Simulation summary

PBE0@PBE gives SeS5 (space group P1) a calculated energy band gap of 3.08 eV.
MS2 predicts that Sn2GeSe6 (space group R-3) has a calculated energy band gap of 0.40 eV.
r2SCAN meta-GGA predicts that the (010) surface of Al2AsP (space group Pmc21) (20.4 Å film) has a calculated energy band gap of 1.70 eV.
As measured, bulk Sb2SeTe2 (alloy, R-3m) has a band gap of 0.24 eV (300 K, infrared transmission). DFT-LDA predicts that a two-dimensional crystal of Sb2SeTe2 (space group R3m) (1 layer) has a calculated energy band gap of 0.79 eV.
Experiment gives bulk ZrI2 (β (WTe2 type), Pmn21) a band gap of 0.1 eV (approximate, electrical). rev-vdW-DF2 gives a two-dimensional crystal of β-zirconium(II) iodide (1 layer) a calculated energy band gap of 0.45 eV.
RPBE gives NbTaScLaO8 (space group Cm) a calculated energy band gap of 3.21 eV.
DFT (PBEsol) gives a (010) slab of MoVLi2O4 (space group C2/m) (4.1 Å film) a calculated energy band gap of 0.00 eV.
HSE06@PBE gives a two-dimensional crystal of Bi3SbS2TeSe3 (space group Cm) (2 layers) a calculated energy band gap of 0.72 eV.
PBE0@PBE predicts that ordered Ge1.5Si1.5N4 (space group Pm) has a calculated energy band gap of 5.30 eV.
DFT (PBE) predicts that Zr2GeSiO8 (space group I-4) has a calculated energy band gap of 3.88 eV.
TPSS gives CsCl-type CoBe a calculated energy band gap of 0.00 eV.
rev-vdW-DF2 gives Pt3Se4Te2 (space group P3m1) a calculated energy band gap of 0.00 eV.
Experiment gives bulk HfO2 (amorphous) a band gap of 5.7 eV (electron energy loss spectroscopy). HSE06@PBE predicts that the (001) surface of rutile HfO2 (space group P42/mnm) (6.4 Å film) has a calculated energy band gap of 5.86 eV.
PW91 gives K4ZnPAs (space group R3m) a calculated energy band gap of 0.98 eV.
DFT (PBEsol) predicts that Cu4Pt (space group R-3m) has a calculated energy band gap of 0.00 eV.
As measured, bulk LaCl3 (P63/m) has an optical gap of 6.53 eV (10 K, luminescence excitation spectrum). HSE06@PBE gives a (0001) slab of hexagonal lanthanum trichloride (8.7 Å film) a calculated energy band gap of 6.55 eV.